DFT results

Hf<sub>3</sub>ZrSe<sub>8</sub> [C2/m] was studied in PBE+D3(BJ), where its volume per atom equals 24 Å³ per atom.

cubic perovskite calcium metastannate [Pm-3m] was studied in MACE-MPA-0 (machine-learned potential), where its volume per atom equals 13 Å³ per atom. In the lab, it shows a volume of 12.28 Å³/atom (diffraction).

hcp strontium [P6<sub>3</sub>/mmc] was studied in PET-OMat-S (machine-learned potential), where its volume per atom equals 55 Å³ per atom. Experimentally, Sr (Fm-3m) has a volume of 56.32 Å³/atom (diffraction).

HfZrTi2Si8 [Cm] was studied in r2SCAN meta-GGA, where its volume per atom equals 15 Å³ per atom.

Within DFT (PBEsol), Sr<sub>2</sub>PtAgAs<sub>2</sub> [P-6m2] is found to have a volume per atom of 24 Å³ per atom.

Within PBE+D3(BJ), ZrTiS2Se2 [Pm] is found to have a volume per atom of 21 Å³ per atom.

Within DFT (PBE), Pb<sub>4</sub>SSe<sub>3</sub> [C2/m] is found to have a volume per atom of 30 Å³ per atom.

Within DFT (PBEsol), cesium magnesium tribromide (CsMgBr3) [R-3m, rhombohedral] is found to have a volume per atom of 31 Å³ per atom.

Within DFT (PBEsol), AlAs (aluminium arsenide) is found to have a volume per atom of 23 Å³ per atom. When it is measured, the volume is 22.67 Å³/atom (diffraction).

Hf<sub>3</sub>Mo<sub>2</sub>WC<sub>3</sub>N<sub>3</sub> [P31m] was studied in MACE-MPA-0 (machine-learned potential), where its volume per atom equals 11 Å³ per atom.

Within DFT (PBE), L12 ZrIr<sub>3</sub> is found to have a volume per atom of 16 Å³ per atom. Experimentally, it has a volume of 15.29 Å³/atom (diffraction).

Within DFT (PBE), Fe<sub>3</sub>CoNi<sub>2</sub> [Pmmm] is found to have a volume per atom of 11 Å³ per atom.

Within DFT (PBEsol), OsSe<sub>2</sub> (osmium diselenide) [Pa-3] is found to have a volume per atom of 17 Å³ per atom. Experiment gives it a volume of 17.52 Å³/atom (diffraction).

Within EAM (force field), CoAl<sub>6</sub> [C2/m] is found to have a volume per atom of 15 Å³ per atom.

Within MACE-MPA-0 (machine-learned potential), Ba<sub>2</sub>SO [P4/mmm] is found to have a volume per atom of 28 Å³ per atom.

Within PET-OMAD-S (machine-learned potential), Cu<sub>2</sub>NI [I-4m2] is found to have a volume per atom of 19 Å³ per atom.